When ZnGePAs in P3m1 is calculated with PET-OMAD-S (machine-learned potential), the volume is 21.2 Å³/atom.
When L12 Ag3Au in Pm-3m, No. 221 is calculated with PET-OMAD-S (machine-learned potential), the volume is 16.6 Å³/atom.
We ran r²SCAN on hexagonal Ti3Co3Ge2Si in P-6, No. 174 and found that its volume is 13.2 Å³/atom.
When monoclinic Ag2H2OS in Pm, No. 6 is calculated with PBE+U (remark: doubtful: it relaxed to a cell whose proportions differ from the given one's by over 8%), the volume is 15.4 Å³/atom.
When 1T-HfS2 in P-3m1, No. 164 is calculated with LDA, the volume is 20.7 Å³/atom.
When orthorhombic ZrTiO4 in Cmmm, No. 65 is calculated with LDA, the volume is 11.2 Å³/atom.
We ran rigid-ion Morse (force field) on CaAl2ZrO6 in R32 (at 3 GPa) and found that its volume is 9.8 Å³/atom.
When orthorhombic Hf2ZrTiO8 in Pmm2, No. 25 ((001) in-plane biaxial strain of +1%) is calculated with PBEsol, the volume is 19.5 Å³/atom.
Experimentally, unstrained LiCl (Fm-3m) has a volume of 17.00 Å³/atom (diffraction). When rock-salt LiCl in Fm-3m, No. 225 ((001) in-plane biaxial strain of -1%) is calculated with PET-MAD-S 1.6 (machine-learned potential), the volume is 16.6 Å³/atom.
Experimentally, WS2 (P63/mmc) at ambient pressure has a volume of 17.68 Å³/atom (diffraction). When WS2 in P63/mmc (at 1 GPa) is calculated with GFN1-xTB (tight binding), the volume is 16.8 Å³/atom.
When monoclinic TiNbAl6 in C2/m, No. 12 is calculated with PET-OMat-S (machine-learned potential), the volume is 15.9 Å³/atom.
When Ti4CN in I-4m2 is calculated with PBE, the volume is 13.1 Å³/atom.
Experiment gives unstrained AgCrSe2 (R3m) a volume of 20.74 Å³/atom (300 K, diffraction). We ran LDA on rhombohedral AgCrSe2 in R3m, No. 160 ((0001) in-plane biaxial strain of +1%) and found that its volume is 20.0 Å³/atom.
We ran PBE+D3(BJ) on hexagonal ScIn2Bi2As in P-6m2, No. 187 and found that its volume is 34.7 Å³/atom.
When cubic KSc3VP4 in P-43m, No. 215 ((001) in-plane biaxial strain of -2.4%) is calculated with LDA, the volume is 25.3 Å³/atom.
When monoclinic In2GeHfO7 in Cm, No. 8 is calculated with MACE-MPA-0 (machine-learned potential), the volume is 14.6 Å³/atom.